{"formula": "(110) L10 NiFe surface", "case": "10.5 Å slab", "xc": "GGA-PBE", "remark": "doubtful: it includes the strain energy of another functional's geometry", "surface energy σ [J/m^2]": 2.37}
{"formula": "(11-20) trigonal Si2CGe surface", "sg": "P3m1", "case": "3.4 Å slab", "xc": "r²SCAN", "electron affinity (EA) [eV]": 4.29}
{"formula": "(110) orthorhombic YAlSi surface", "sg": "Cmcm", "case": "3.7 Å slab", "xc": "GGA-PBEsol", "work function φ [eV]": 3.25}
{"formula": "MnS", "sg": "Fm-3m", "xc": "PET-OMat-S (machine-learned potential)", "V/N [Å3/atom]": 15.4, "experiment": "MnS (F-43m): volume = 21.95 Å³/atom (diffraction)"}
{"formula": "tetragonal ordered HfSn0.5Ge0.5O4", "sg": "I-4m2", "xc": "GGA-PBE", "conduction-band effective mass [m_e]": 0.41}
{"formula": "LuTlPI", "sg": "R3m", "case": "sheet, 2 layers", "xc": "rev-vdW-DF2", "cleavage energy Ecl [J/m^2]": 0.27}
{"formula": "rhombohedral Y3LuO6", "sg": "R3", "case": "La_Y center (site 1 of 3), 1/9 substitution", "xc": "GGA-PBE", "cell length a [Å]": 5.793, "length of lattice vector c [Å]": 15.13, "mean dopant–neighbour distance over the 6 closest atoms [Å]": 2.446, "relative variation of the volume per atom [%]": 1.383}
{"formula": "(10-10) 2H-Si0.5Ge0.5 surface", "case": "10.3 Å film with H-terminated surfaces", "xc": "PBE0@PBE", "calculated Eg^dir [eV]": 2.072}
{"formula": "Co (cobalt metal)", "case": "slab model of the (001) surface, approximately 12 Å thick, with Ni on the outermost Co sites", "xc": "GGA-PBE", "magnetization M [Bohr magnetons per atom]": 1.41}
{"formula": "(11-20) hexagonal KCaCO3F surface", "sg": "P-6m2", "case": "5.2 Å slab", "xc": "DFT-LDA", "electron affinity (EA) [eV]": 2.03}
{"formula": "monoclinic ordered Ge0.75Si0.25O2", "sg": "C2/m", "case": "Ga_Ge center (site 1 of 2), 16.7% Ga doping", "xc": "GGA-PBE", "cell length a [Å]": 8.859, "unit-cell edge length b [Å]": 5.738, "length of lattice vector c [Å]": 4.443, "mean dopant–neighbour distance over the 6 closest atoms [Å]": 1.973, "relative variation of the volume per atom [%]": 1.174}
{"formula": "BiSb3Te6", "sg": "P1", "xc": "GGA-PBE", "calculated max. energy gap near EF [eV]": 0.248, "calculated highest occupied to lowest unoccupied eigenvalue gap [eV]": 0.248, "experiment": "BiSb3Te6 (alloy, R-3m): band gap = 0.17 eV (FTIR absorption edge)"}